K<sub>3</sub>Sb in P6<sub>3</sub>/mmc, no. 194 was studied in optB88-vdW (remark: without LO-TO splitting), where its top optical phonon equals 134 cm⁻¹. Within DFT (LDA), AlN in Fm-3m (remark: without LO-TO splitting) is found to have a top optical phonon of 476 cm⁻¹. Experimentally, AlN (F-43m) has a highest zone-centre phonon of 646 cm⁻¹ (film, infrared spectroscopic ellipsometry). Within MACE-MPA-0+D3(BJ) (machine-learned potential), InAlSb<sub>2</sub> in P-4m2, no. 115 (remark: without LO-TO splitting) is found to have a top optical phonon of 294 cm⁻¹. RuNi<sub>3</sub>Si<sub>4</sub> in Pm, no. 6 was studied in SevenNet-l3i5 (machine-learned potential) (remark: without LO-TO splitting), where its top optical phonon equals 403 cm⁻¹. Within MACE-MPA-0 (machine-learned potential), Hf<sub>3</sub>NbO<sub>8</sub> in P4/mmm, no. 123 (remark: without LO-TO splitting) is found to have a top optical phonon of 682 cm⁻¹. SiSn in Pmma, no. 51 was studied in WC (remark: without LO-TO splitting), where its top optical phonon equals 410 cm⁻¹. ScCuSTe in Pmm2 (-1% uniaxial strain along [001]) was studied in DFT (r2SCAN) (remark: without LO-TO splitting), where its top optical phonon equals 376 cm⁻¹. Within SevenNet-l3i5 (machine-learned potential), CdZn<sub>3</sub>S<sub>4</sub> in Amm2, no. 38 (remark: without LO-TO splitting) is found to have a top optical phonon of 315 cm⁻¹. TiV in R-3m was studied in MEAM (force field) (remark: without LO-TO splitting), where its top optical phonon equals 285 cm⁻¹. Sc<sub>2</sub>GaAl<sub>3</sub>N<sub>6</sub> in Cm, no. 8 was studied in MACE-MPA-0 (machine-learned potential) (remark: without LO-TO splitting), where its top optical phonon equals 660 cm⁻¹. Within MACE-MPA-0 (machine-learned potential), hexagonal NiTe (+1% biaxial strain in the (0001) plane, other dimensions held) (remark: without LO-TO splitting) is found to have a top optical phonon of 192 cm⁻¹. cubic perovskite KNbO<sub>3</sub> (+3% biaxial strain in the (001) plane, other dimensions held) was studied in PET-MAD-S 1.6+D3(BJ) (machine-learned potential) (remark: without LO-TO splitting), where its top optical phonon equals 438 cm⁻¹. As measured, unstrained KNbO3 (cubic, Pm-3m) has a highest zone-centre phonon of 826 cm⁻¹ (710 K, LO3 mode, IR reflectance).